ZnC6O8N2·2H2O in C2/c, No. 15 | r2SCAN+rVV10 | mean atomic volume: 9.6 Å3/atom
Ba24Te15SeO72 in P3m1, No. 156 | r2SCAN | mean atomic volume: 15.2 Å3/atom
Ni5SnO4(BO3)2 in Pnma | r2SCAN+U | mean atomic volume: 9.7 Å3/atom [expt.: volume 9.66 Å³/atom (diffraction)]
Ga16AsN15 in Im-3m, No. 229 | r2SCANh | mean atomic volume: 9.8 Å3/atom
KSrTa2O6 in P4/mmm, No. 123 | PBEsol | mean atomic volume: 12.8 Å3/atom
Sc5GeTe4 in I4/m | r2SCAN | mean atomic volume: 24.7 Å3/atom
double perovskite Y2CoMnO6 | r2SCAN | mean atomic volume: 10.9 Å3/atom
OsSi15B8P8 in C2, No. 5 | r2SCAN | mean atomic volume: 15.2 Å3/atom
ErMn2Ge2 in I4/mmm | vdW-DF-cx | mean atomic volume: 16.0 Å3/atom
galenobismutite (PbBi2S4) | r2SCAN+rVV10 | mean atomic volume: 25.0 Å3/atom [expt.: volume 25.19 Å³/atom (diffraction)]
half-Heusler yttrium palladium bismuthide in F-43m, No. 216 | r2SCAN+rVV10 | mean atomic volume: 24.6 Å3/atom
Sr3SbAs in P21/c | r2SCAN+rVV10 | mean atomic volume: 35.1 Å3/atom